- rhombohedral TlBiTeSe (R-3m, rhombohedral): r²SCAN+rVV10 magnetization M 0.00 Bohr magnetons per atom
- triclinic Co2B6O9F3(NO3) (P1, triclinic): r²SCAN+U+rVV10 (remark: the magnetic order is undecided) maximum magnetic moment on an individual atom 2.64 μB, μ_0M_s 0.29 T, energy gain of the FM state over the most stable alternative spin configuration 0.0 meV per magnetic atom
- corundum diiridium trioxide: r²SCAN formation enthalpy -0.48 eV atom⁻¹
- hexagonal Mo2Fe3Si (P6_3/mmc, hexagonal): r²SCAN maximum magnetic moment on an individual atom 2.48 μB, μ_0M_s 1.13 T, magnitude of the spin polarization at the Fermi level 9 %, energy gain of the FM state over the most stable alternative spin configuration 15 meV per magnetic atom
- MnGeO2(BO3) (P21/c): r²SCAN+U volume 9.1 Å^3/atom
- hexagonal Hf4Zr3N (P6_3/m, hexagonal): r²SCAN formation enthalpy -0.51 eV atom⁻¹
- hexagonal YMn3Ni2 (P6/mmm, hexagonal): r²SCAN E(lowest collinear) − E(spin spiral) 0.0 meV per magnetic atom, magnitude of the spin-spiral wave vector q 0 ° per nm, angular deviation δθ from collinearity for the nearest twisted spin pair in the magnetic spiral 0.00 degrees
- V6AsP (Pm-3), double counting: fixed, bands: pbesol, kelvin: 600: PBEsol+DMFT at 600 K with a fixed double counting, paramagnetic DMFT-calculated electronic gap of the paramagnet 0.0 eV, ratio of the DMFT effective mass to the band mass 1.20, Sommerfeld constant per formula unit calculated within DMFT 11.2 mJ/(mol K²), maximum persistent local moment μ_loc (one Cartesian component, paramagnetic DMFT) 0.10 μB, highest DMFT-calculated instantaneous local moment along the quantization axis 1.84 μB
- monoclinic InGa2AlO6 (C2, monoclinic): r²SCAN magnetization M 0.00 Bohr magnetons per atom
- monoclinic HgCd2BeTe4 (P2_1, monoclinic): r²SCAN+rVV10 volume 31.0 Å^3/atom
- monoclinic SrScZrN3 (P2_1/m, monoclinic): r²SCAN formation enthalpy -1.74 eV atom⁻¹
- Mg3PN (Pm-3m): r²SCAN density 2.74 g/cm3, energy relative to competing phases 14 meV per atom, E_coh per atom 3.54 eV atom⁻¹
- rhombohedral TiNi3 (R-3m, rhombohedral): r²SCAN volume 11.4 Å^3/atom [expt.: TiNi3 (P63/mmc): volume 11.67 Å³/atom (diffraction)]
- orthorhombic Ag2ZnIn (Cmcm, orthorhombic): r²SCAN+rVV10 incompressibility 94 GPa
- monoclinic LaAg5In2 (P2_1/m, monoclinic): r²SCAN volume 21.0 Å^3/atom
- cristobalite-type germanium(IV) oxide (P4_12_12, tetragonal): r²SCAN incompressibility 20 GPa [expt.: GeO2 (amorphous): bulk modulus 23.9 GPa]
- tetragonal MoN8 (P4/mcc, tetragonal): r²SCAN volume 18.4 Å^3/atom
- orthorhombic Sc3CoAs2 (Pnma, orthorhombic), (100) surface, ISPIN = 1: r²SCAN vacuum work function 3.78 eV
- monoclinic Na3BaCrW2ReO12 (P2/c, monoclinic): r²SCAN+U volume 11.7 Å^3/atom
- orthorhombic Pr4Mn8GeSi3C4 (Pmm2, orthorhombic): r²SCAN (remark: 4f levels left out) computed E_gap 0.00 eV
- Al2W3N6 (Cmcm): r²SCAN formation enthalpy -0.87 eV atom⁻¹
- cristobalite-type phosphoryl nitride (I2_12_12_1, orthorhombic), (100) surface: r²SCAN+rVV10 surface energy 1.42 J/m^2
- TiNb3Fe4Al16 (P4/mmm): GGA-PBEsol shear modulus 92 GPa, Young's modulus 225 GPa
- PdAs2O6 (P-31m): HSE06 computed smallest valence-to-conduction band separation at the same k-point 3.57 eV, density 6.17 g/cm3, energy relative to competing phases -21 meV per atom
- rhombohedral CdSnBr6 (R-3, rhombohedral): r²SCAN magnetization M 0.00 Bohr magnetons per atom
- PdZnP2 (Pca21), (010) surface: r²SCAN surface energy 0.74 J/m^2
- monoclinic Ag5H2F12 (P2_1/c, monoclinic): HSE06 computed smallest valence-to-conduction band separation at the same k-point 2.45 eV
- monoclinic Fe3Ga5O12 (P2_1, monoclinic): r²SCAN computed E_gap 2.07 eV
- triclinic nickel(II) metavanadate, (100) surface: r²SCAN+U surface energy 0.72 J/m^2
- tetragonal Ni9Sn (P4/mmm, tetragonal): r²SCAN shear modulus 86 GPa, Young's modulus 226 GPa
- CoPdAs (P-62m): PBEsol+DMFT at 600 K with a fixed double counting magnetic-ion character at the poorer band edge in DMFT, set to 0 if gapless or if a wide band determines the gap 0.00 %
- orthorhombic Sc2Mn3Co (Cmcm, orthorhombic), (010) surface: r²SCAN surface energy 1.66 J/m^2